NbRhAl2 in P4/mmm, tetragonal by DFT (PBEsol) => elastic Debye temperature θ_D 479.4 K
cristobalite-type PNO in I212121, orthorhombic, ε_[100] = +1.6%, uniaxial by RS-DDH => calculated energy gap 8.19 eV
TiSnS2Se2 in Pm, monoclinic, external pressure of 4 GPa by r2SCAN+D3(BJ) => maximum first-shell bond length around tin 2.647 angstrom, relative change in volume ΔV/V_0 -9.375 %
In3NAsSb in P3m1, trigonal, ε_[1-100] = +1%, uniaxial by HSE12 => N(E) within ~0.2 eV of E_F 0.130 states/eV per atom
CuO in P42/mmc by DFT (PBEsol) => frequency of the lowest Γ-point optical mode (negative values denote imaginary frequencies) 176.1 1/cm
TiZnAl2 in I4/mmm, tetragonal by SevenNet-l3i5 (machine-learned potential) => heat of formation -0.31 eV per atom; vs expt.: TiZnAl2 (alloy, Pm-3m): formation enthalpy -140 kJ/mol (300 K, direct drop calorimetry)
WMo3SSe7 in P3m1 by rVV10 => mean atomic volume 21.0 Å³ per atom
MgGa2SiN4 in I-42m, tetragonal, external pressure of 3 GPa by r2SCAN+D3(BJ) => frequency of the lowest Γ-point optical mode (negative values denote imaginary frequencies) 215.8 1/cm, mean electronic dielectric constant ε_∞ 4.722, mean long-wavelength refractive index 2.173, optical birefringence (extraordinary minus ordinary) 0.017
AgCuAl4 in P4/mmm, on the lattice of AgCuGa4 by HSE06 hybrid DFT => calculated energy gap 0.00 eV
Be3ZnS3Se in P3m1, trigonal by MACE-MPA-0 (machine-learned potential) => G_VRH 43.47 GPa, aggregate Young's modulus Y (VRH) 110.9 GPa, C11 132.3 GPa, C12 50.84 GPa, C13 46.61 GPa, C33 197.6 GPa
CuAgHgSnS4 in I-4, tetragonal, +2.25% biaxial strain in (001), no Poisson relaxation by B3PW91 => calculated energy gap 0.92 eV
ordered ZnSe0.5Te0.5 in R3m, rhombohedral by HISS => calculated energy gap 1.87 eV; vs expt.: ZnSe0.5Te0.5 (alloy, F-43m): band gap 2.3 eV
TiRhPtAu in Pmmm, orthorhombic, lattice parameters set to ZrRhPtAu values by r2SCAN meta-GGA => Fermi-surface average of v_F 2.523 10⁵ m/s
InHOSe in P21/m, monoclinic, lattice parameters set to LuHOSe values by r2SCAN meta-GGA => mean distance to the closest neighbouring atom 1.732 angstrom, In-site bond length averaged over the 3 nearest neighbours 2.325 angstrom
TiIrCu in Cmcm, orthorhombic by PET-OMAD-S (machine-learned potential) (remark: without LO-TO splitting) => highest optical phonon frequency at Γ 289 1/cm
ordered RhCd0.5Hg1.5 in Cmmm, orthorhombic, ε_[010] = +3%, uniaxial by SOGGA11 => mean atomic volume 18.7 Å³ per atom
Nb2P3 in P-6m2, hexagonal by HISS+SOC => calculated energy gap 0.00 eV
NbW2TiC4 in Cmm2, orthorhombic by DFT (PBEsol) => frequency of the lowest Γ-point optical mode (negative values denote imaginary frequencies) 153.9 1/cm, electron-phonon coupling strength λ 0.966, electron MFP at 300 K 2.026 nm
Sr2YAlAg2Se6 in Cm, monoclinic by HISS+SOC => calculated energy gap 1.72 eV
Ti3S2Se4 in P3m1, trigonal, biaxial ε_∥ = +0.5%, (0001) plane by rVV10 => frequency of the lowest Γ-point optical mode (negative values denote imaginary frequencies) 24.99 1/cm
Rh2O3(II)-type Ga2O3, +2% biaxial strain in (100), no Poisson relaxation by PET-OMat-S+D3(BJ) (machine-learned potential) => strain energy per atom 10.49 meV per atom, mean in-plane stress (negative in compression) 8.209 GPa
SbO in P-3m1, trigonal by HSE06+D3(BJ) => mean atomic volume 17.3 Å³ per atom
In3P2Sb in I-4m2, tetragonal by DFT (PBEsol) (remark: without LO-TO splitting) => highest optical phonon frequency at Γ 299 1/cm; vs expt.: In3P2Sb (alloy, F-43m): highest zone-centre phonon 295 cm⁻¹ (film, room-temperature Raman scattering)
CuGa3P2Se2 in P-4m2, tetragonal by HLE17 => calculated E_g (direct) 0.954 eV